Calculated properties

* Ti4S3O3 (C2, no. 5): AM05+U (remark: doubtful: the cells may be in different spin or electronic states, so their differences needn't come from the stated change) DOS near EF (about ±0.4 eV) 0.295 states/eV per atom
* GaAl2P3 (Immm), on the lattice of GaAl2As3: DFT-PBEsol (remark: without LO-TO splitting) highest Γ-point phonon frequency 219 cm⁻¹
* AlLuY2S6 (R3, no. 146): DFT-r2SCAN crystallographic density Dx 4.206 g/cm3, mean NN distance 2.523 Å, a-axis length 6.663 Å, length of lattice vector c 17.62 Å, Lu-site bond length averaged over the 6 nearest neighbours 2.671 Å
* AlGa2Sc2N5 (R3m, no. 160): DFT-PBEsol static dielectric constant ε0 42
* Ni3RuSi8 (Pm-3m, no. 221), +2.4% biaxial strain in the (001) plane: GFN1-xTB (tight binding) V/N 15 Å3/atom
* Ga3CuAs2Se2 (P-4m2, no. 115), at 4.5 GPa: DFT-r2SCAN (remark: without LO-TO splitting) highest Γ-point phonon frequency 294 cm⁻¹
* MoNb3CN2 (Imm2, no. 44): PET-MAD-S 1.6 (machine-learned potential) (remark: without LO-TO splitting) highest Γ-point phonon frequency 666 cm⁻¹
* Ge2ZrTiO8 (Cmm2), on the lattice of Hf2ZrTiO8: DFT-HSE06 mean NN distance 1.917 Å, Ge-site bond length averaged over the 6 nearest neighbours 1.998 Å
* silicon diselenide (I-42d, no. 122), at 1.5 GPa: DFT-PBEsol V/N 24 Å3/atom [experiment: SiSe2 (Ibam) at ambient pressure: volume = 28.28 Å³/atom (diffraction)]
* iron(II) sulfide (P4/nmm, no. 129), -1% uniaxial strain along [100]: r2SCAN-L DOS near EF (about ±0.2 eV) 0.490 states/eV per atom, ⟨vF⟩ 3.253 10⁵ m/s
* Mg6In2N (P4/mmm): DFT-HSE06 bulk modulus B 55 GPa
* CoZnTi4N2 (Amm2, no. 38), +1.2% biaxial strain in the (010) plane: DFT-r2SCAN lowest q = 0 optical phonon frequency ν_opt (minus sign if imaginary) -53.97 cm⁻¹
* ZrSn2S6 (R-3): r2SCAN+D3(BJ) V/N 23 Å3/atom
* Rh2LaB2O (I4/mmm, no. 139): PET-MAD-S 1.6 (machine-learned potential) (remark: without LO-TO splitting) highest Γ-point phonon frequency 670 cm⁻¹
* calcium metatantalate (C2/m, no. 12): DFT-HSE06 V/N 14 Å3/atom [experiment: CaTa2O6 (Pnma): volume = 12.41 Å³/atom (diffraction)]
* gadolinium oxyselenide (P-3m1, no. 164): DFT-HSE06 total magnetic moment per atom 2.8 μB per atom
* CuPdPtHf (I-4m2, no. 119): r2SCAN+SOC V/N 15 Å3/atom
* HfZrAg2 (P4mm): MACE-MPA-0 (machine-learned potential) (remark: doubtful: it relaxed to a cell whose proportions differ from the given one's by over 8%) formation energy from the elements -0.1 eV per atom
* InScOSe2 (P4/nmm, no. 129): DFT-HSE06 bulk modulus B 37 GPa
* nickel germanide (P4/nmm, no. 129): WC DOS near EF (about ±0.2 eV) 0.331 states/eV per atom, ⟨vF⟩ 5.652 10⁵ m/s
* ZnCaO2 (R-3m, no. 166): DFT (LDA) V/N 15 Å3/atom
* scandium tantalate (I-4m2, no. 119), -2.25% uniaxial strain along [001], other dimensions held: OFR2 strain energy 4.398 meV per atom, applied uniaxial stress (σ > 0 for tension) -4.405 GPa
* InY (Pm-3m, no. 221), on the lattice of YAg: DFT-r2SCAN DOS near EF (about ±0.2 eV) 0.366 states/eV per atom, ⟨vF⟩ 4.181 10⁵ m/s, Drude plasma energy ħω_p averaged over directions 3.281 eV, ρ0λ averaged over transport directions 29.32 10⁻¹⁶ Ω m²
* Ga3YN4 (Pmm2, no. 25): DFT-PBEsol lowest q = 0 optical phonon frequency ν_opt (minus sign if imaginary) 109.1 cm⁻¹
* MgCsH3 (R-3m, no. 166): HSE06+BSE n(589 nm) with excitonic effects 2.112
* MoZrC2 (P63/mmc, no. 194): PBEsol+DMFT largest screened d-shell local moment in the paramagnetic phase 0.000 Bohr magnetons, largest instantaneous d-shell moment m_inst 1.719 Bohr magnetons, mass enhancement m*/m 1.033
* AlAgSiSe4 (I-4, no. 82): PET-OMAD-S (machine-learned potential) formation energy from the elements -0.5 eV per atom
* Na2Pd3O4 (Immm): r2SCAN+D3(BJ) V/N 12 Å3/atom
* SnY2CaO6 (R3, no. 146), +4.5% biaxial strain in the (10-10) plane, other dimensions held: DFT-PBEsol calculated E_gap 3.0 eV
* A15 vanadium-gallium (Pm-3n, no. 223), on the lattice of V3Al: DFT-r2SCAN (remark: doubtful) total magnetic moment per atom 0.4 μB per atom
* Zn2STe (P3m1), +3% uniaxial strain along [0001]: DFT-r2SCAN a-axis length 4.039 Å, length of lattice vector c 6.887 Å, crystallographic density Dx 4.956 g/cm3, mean NN distance 2.436 Å, distance from sulfur to the closest atom in its first coordination shell 2.359 Å, longest S bond length in the first coordination shell 2.442 Å
* AuAs3O8 (C2/m, no. 12): HSE12s calculated E_gap 2.6 eV